DFT results

Crystal; Space group; Case; Theory; Result; experiment
KIr₂As₂; I4/mmm; -; r2SCAN+rVV10; enthalpy of formation -0.51 eV/atom; -
CrNiP; Pnma; -; PBE; "largest atom-resolved magnetic moment 1.88 μB; magnetization 0.00 T; magnitude of the spin polarisation of the Fermi-level density of states 0.0 %; magnetic energy difference ΔE = E_other − EFM (lowest-energy other order) -12 meV per magnetic atom"; saturation moment per atom = 0.272 μB (polycrystal, 4.2 K, SQUID magnetometry)
TlSbF₆; R3̄m; -; HSE06; volume per atom 18.3 Å^3/atom; -
elpasolite K₂NaInF₆; -; -; DD-r2SCANH with spin-orbit coupling; calculated electronic band gap 11.65 eV; -
CsAlMo₂O₈; P3̄m1; -; PBE; compression modulus 29 GPa; -
Li₂BeSiO₄; C222₁; -; PBE; calculated smallest direct gap 5.66 eV; -
Ca₃Ga₂As₄; C2/c; -; HSE06; calculated smallest direct gap 1.36 eV; -
Ca₂FeO₄; P31m; -; r2SCAN+U; "mass density 4.06 g/cm^3; ΔE vs. competing phases 35 meV/atom"; -
Nb₉Ru₇; Pm3̄m; -; PBE; calculated electronic band gap 0.00 eV; -
Ge2W5As2Te10; P-6m2; -; HSE06; calculated smallest direct gap 1.24 eV; -
NOCl₂; P2₁; -; r2SCAN+D4; magnetization M 0.00 Bohr magnetons per atom; -
Sr₂Pb₂MgO₇; P4̄2₁m; without spin polarization; r2SCAN; volume per atom 17.4 Å^3/atom; -
rocksalt GeSe; Fm3̄m; -; r2SCAN; enthalpy of formation -0.14 eV/atom; GeSe (Pnma): formation enthalpy = -50.3 kJ/mol (298.15 K)
PbMgO₃; R3̄; -; r2SCAN; compression modulus 138 GPa; -
YPdAl₂; Cmcm; -; r2SCAN; enthalpy of formation -0.84 eV/atom; -
Au₄In₃Sn₅; P4̄m2; -; r2SCAN; calculated electronic band gap 0.00 eV; -
BaMg₅Sb₄; I4̄m2; -; r2SCAN+rVV10; "mass density 4.15 g/cm^3; ΔE vs. competing phases 33 meV/atom; cohesive energy of the solid 2.94 eV/atom"; -
RbAgNi₂F₆; Fm3̄m; -; r2SCAN+U; calculated smallest direct gap 3.63 eV; -
Rb₂Cu₄TeS₃; P4/mmm; -; r2SCAN; magnetization M 0.00 Bohr magnetons per atom; -
LaYS₃; Cmcm; -; HSE06; calculated electronic band gap 1.62 eV; LaYS3 (P21/m): band gap = 2.0 eV (at an unstated temperature)
NaBS₂O₈; P1; -; r2SCAN; volume per atom 11.4 Å^3/atom; -
RbScO₂; R3̄m; -; r2SCAN+rVV10; volume per atom 14.5 Å^3/atom; RbScO2 (P63/mmc): volume = 14.63 Å³/atom (diffraction)
NaBeAs; Pnma; -; HSEsol; enthalpy of formation -0.40 eV/atom; -
Na2PdGe; P63/mmc; -; r2SCAN; magnetization M 0.00 Bohr magnetons per atom; -
Sr₂PO₃F₃; Cc; -; r2SCAN; enthalpy of formation -3.46 eV/atom; -
K₃Nb(O₂)₄; I4̄2m; -; r2SCAN; volume per atom 15.0 Å^3/atom; -
Ni₂RhTiO₆; R3; -; r2SCAN; magnetization M 0.30 Bohr magnetons per atom; -
YFe₄B₁₂; Immm; without spin polarization; r2SCAN; "mass density 4.24 g/cm^3; cohesive energy of the solid 5.30 eV/atom; D(EF) 0.577 per eV per atom"; -
TaRhPt₂; Cmcm; -; r2SCAN; "mass density 18.45 g/cm^3; ΔE vs. competing phases -24 meV/atom; cohesive energy of the solid 6.94 eV/atom; D(EF) 0.17 per eV per atom"; -
Fe₂InSn₃; Fmm2; -; PBE; enthalpy of formation 0.04 eV/atom; -
LaZr₆S₈; R3̄; -; PBE; "mass density 4.61 g/cm^3; ΔE vs. competing phases 324 meV/atom; cohesive energy of the solid 5.82 eV/atom; D(EF) 1.05 per eV per atom"; -
KCuV2O6; C2/c; -; r2SCAN; calculated electronic band gap 0.82 eV; -